At the SevenNet-0 (machine-learned potential) level, InGa<sub>2</sub>Al<sub>2</sub>P<sub>5</sub> [C222<sub>1</sub>] shows a volume per atom of 22 Å³ per atom.
At the MS2 level, Mg<sub>3</sub>ZnSeTe<sub>3</sub> [P3m1] shows a conduction-band effective mass of 0.17 m0.
At the HSE06+D3 level, C<sub>4</sub>H<sub>4</sub>Cl<sub>2</sub>HgN<sub>2</sub>O [P2<sub>1</sub>/c] (at 1.5 GPa) shows a calculated VBM–CBM gap of 3.9 eV.
At the DFT-HSE06 level, R-phase NiTi [P-3] (+2% isotropic strain within the (0001) plane) shows an electronic density of states near the Fermi level (within about 0.4 eV) of 0.667 states/eV per atom.
At the DFT-r2SCAN level, Sc5Sb [Cmmm] shows a volume per atom of 24 Å³ per atom.
At the TPSS level, BiVCl<sub>6</sub> [R-3] shows an electronic density of states near the Fermi level (within about 0.2 eV) of 0.729 states/eV per atom, an electron spin polarization in an energy window around E<sub>F</sub> of 100 % and a maximum local spin moment of 1.839 μB.
At the r²SCAN+rVV10 level, LaNiAl [C2/m] shows an E<sub>form</sub> of -0.5 eV per atom.
According to DFT-r2SCAN, AgGaTe<sub>2</sub> (silver gallium telluride) [Amm2] (under uniaxial strain of -0.8% in the [010] direction) has a calculated VBM–CBM gap of 0.0 eV. When unstrained AgGaTe2 (I-42d) is measured, the band gap is 1.32 eV.